Compound	Space group	Case	expt.	Theory	Remark	ω<sub>max</sub>(Γ) [cm⁻¹]
LiMgPdSn	F-43m	-	-	DFT (PBEsol)	without LO-TO splitting	351
Mg<sub>2</sub>LaNbO<sub>6</sub>	C2/m	-	-	MACE-MPA-0 (machine-learned potential)	without LO-TO splitting	743
ZrTiO4	I-4m2	+3% uniaxial strain along [001]	unstrained ZrTiO4 (alloy, Pbcn): highest zone-centre phonon = 799 cm⁻¹ (Raman spectroscopy)	DFT (PBE)	without LO-TO splitting	643
CuAu-I ordered InGaAs2	P-4m2	at 1.5 GPa	-	PET-MAD-S 1.6 (machine-learned potential)	without LO-TO splitting	245
RuAl2	I4/mmm	at 20 GPa	-	TPSS	without LO-TO splitting	501
Pb<sub>5</sub>SSe<sub>4</sub>	I4/mmm	-	-	GFN1-xTB (tight binding)	without LO-TO splitting	248
zinc-blende GaAs	-	-1.5% (001) biaxial strain	unstrained GaAs (F-43m): highest zone-centre phonon = 269.1 cm⁻¹ (polycrystal, 295 K, micro-Raman)	PBE+D3(BJ)	without LO-TO splitting	280
WSeTe	P63mc	+1.5% biaxial strain in the (0001) plane, other dimensions held	-	PBE+D3(BJ)	without LO-TO splitting	275
Ti<sub>2</sub>NbMoSi<sub>8</sub>	Pmm2	-	-	PET-OMat-S (machine-learned potential)	without LO-TO splitting	445
BaAg<sub>2</sub>Se<sub>2</sub>	I4/mmm	+1% (001) biaxial strain	-	DFT (PBE)	without LO-TO splitting	152
BaSr<sub>2</sub>Ti<sub>3</sub>O<sub>9</sub>	Cmmm	-	-	rigid-ion Morse (force field)	without LO-TO splitting	725
CdPb4Se5	I-4m2	-	-	PET-MAD-S 1.6 (machine-learned potential)	without LO-TO splitting	178